DFT results

With a learned potential, on a structure that the potential relaxed and DFT didn't, we obtain for Nb3Mo3As7Se7 (#160) a volume by a learned potential, on a structure that it relaxed and DFT didn't of 18.00 Å³ per atom, a formation energy by a learned potential, on a structure that it relaxed and DFT didn't of -0.591 eV per atom and an energy above rivals by a learned potential, on a structure that it relaxed and DFT didn't of 58 meV per atom.

Calculations on YRhH4 (#174) with a learned potential, on a structure that the potential relaxed and DFT didn't yield a volume by a learned potential, on a structure that it relaxed and DFT didn't of 9.87 Å³ per atom, a formation energy by a learned potential, on a structure that it relaxed and DFT didn't of -0.328 eV per atom and an energy above rivals by a learned potential, on a structure that it relaxed and DFT didn't of 223 meV per atom.

With a learned potential, on a structure that the potential relaxed and DFT didn't, we obtain for ordered Mg0.5Hg0.5Pt (#123) a volume by a learned potential, on a structure that it relaxed and DFT didn't of 16.02 Å³ per atom, a formation energy by a learned potential, on a structure that it relaxed and DFT didn't of -0.515 eV per atom and an energy above rivals by a learned potential, on a structure that it relaxed and DFT didn't of 1 meV per atom.

With a learned potential, on a structure that the potential relaxed and DFT didn't, we obtain for KTl5 (P6/mmm) a volume by a learned potential, on a structure that it relaxed and DFT didn't of 31.93 Å³ per atom, a formation energy by a learned potential, on a structure that it relaxed and DFT didn't of -0.012 eV per atom and an energy above rivals by a learned potential, on a structure that it relaxed and DFT didn't of 66 meV per atom.

With a learned potential, on a structure that the potential relaxed and DFT didn't, we obtain for NiPtTe2 (#160) a volume by a learned potential, on a structure that it relaxed and DFT didn't of 20.90 Å³ per atom, a formation energy by a learned potential, on a structure that it relaxed and DFT didn't of -0.246 eV per atom and an energy above rivals by a learned potential, on a structure that it relaxed and DFT didn't of 82 meV per atom.

With a learned potential, on a structure that the potential relaxed and DFT didn't, we obtain for LaCuBi2 (Cmcm) a volume by a learned potential, on a structure that it relaxed and DFT didn't of 26.29 Å³ per atom, a formation energy by a learned potential, on a structure that it relaxed and DFT didn't of -0.552 eV per atom and an energy above rivals by a learned potential, on a structure that it relaxed and DFT didn't of 116 meV per atom.

With a learned potential, on a structure that the potential relaxed and DFT didn't, we obtain for Ba8As3 (#221) a volume by a learned potential, on a structure that it relaxed and DFT didn't of 42.99 Å³ per atom, a formation energy by a learned potential, on a structure that it relaxed and DFT didn't of -0.779 eV per atom and an energy above rivals by a learned potential, on a structure that it relaxed and DFT didn't of 104 meV per atom.

With a learned potential, on a structure that the potential relaxed and DFT didn't, we obtain for PdCuBe3B (#160) a volume by a learned potential, on a structure that it relaxed and DFT didn't of 8.86 Å³ per atom, a formation energy by a learned potential, on a structure that it relaxed and DFT didn't of -0.181 eV per atom and an energy above rivals by a learned potential, on a structure that it relaxed and DFT didn't of 100 meV per atom.

Calculations on Pb2TiS2 (P-3m1) with a learned potential, on a structure that the potential relaxed and DFT didn't yield a volume by a learned potential, on a structure that it relaxed and DFT didn't of 22.51 Å³ per atom, a formation energy by a learned potential, on a structure that it relaxed and DFT didn't of -0.873 eV per atom and an energy above rivals by a learned potential, on a structure that it relaxed and DFT didn't of 14 meV per atom.

With a learned potential, on a structure that the potential relaxed and DFT didn't, we obtain for Mg5Ga3 (Pbam) a volume by a learned potential, on a structure that it relaxed and DFT didn't of 19.73 Å³ per atom, a formation energy by a learned potential, on a structure that it relaxed and DFT didn't of -0.100 eV per atom and an energy above rivals by a learned potential, on a structure that it relaxed and DFT didn't of 36 meV per atom.

With a learned potential, on a structure that the potential relaxed and DFT didn't, we obtain for CaY2Mg5B2 (#156) a volume by a learned potential, on a structure that it relaxed and DFT didn't of 22.24 Å³ per atom, a formation energy by a learned potential, on a structure that it relaxed and DFT didn't of -0.133 eV per atom and an energy above rivals by a learned potential, on a structure that it relaxed and DFT didn't of 133 meV per atom.

With a learned potential, on a structure that the potential relaxed and DFT didn't, we obtain for K2LiB3F12 (#5) a volume by a learned potential, on a structure that it relaxed and DFT didn't of 15.56 Å³ per atom, a formation energy by a learned potential, on a structure that it relaxed and DFT didn't of -3.218 eV per atom and an energy above rivals by a learned potential, on a structure that it relaxed and DFT didn't of 44 meV per atom.

When Li2SO4 (P21/c) is measured, the volume is 11.70 Å³/atom (diffraction) and the formation enthalpy is -1436.4 kJ/mol (298.15 K, solution calorimetry). With a learned potential, on a structure that the potential relaxed and DFT didn't, we obtain for Li2SO4 (#87) a volume by a learned potential, on a structure that it relaxed and DFT didn't of 14.05 Å³ per atom, a formation energy by a learned potential, on a structure that it relaxed and DFT didn't of -2.121 eV per atom and an energy above rivals by a learned potential, on a structure that it relaxed and DFT didn't of 47 meV per atom.

Calculations on LiPt2Be (#123) with a learned potential, on a structure that the potential relaxed and DFT didn't yield a volume by a learned potential, on a structure that it relaxed and DFT didn't of 11.51 Å³ per atom, a formation energy by a learned potential, on a structure that it relaxed and DFT didn't of -0.647 eV per atom and an energy above rivals by a learned potential, on a structure that it relaxed and DFT didn't of 31 meV per atom.

Experimentally, NaO2H3 (Pbca) has a formation enthalpy of -732.7 kJ/mol (298 K). Calculations on NaO2H3 (#33) with a learned potential, on a structure that the potential relaxed and DFT didn't yield a volume by a learned potential, on a structure that it relaxed and DFT didn't of 8.77 Å³ per atom, a formation energy by a learned potential, on a structure that it relaxed and DFT didn't of -1.315 eV per atom and an energy above rivals by a learned potential, on a structure that it relaxed and DFT didn't of 25 meV per atom.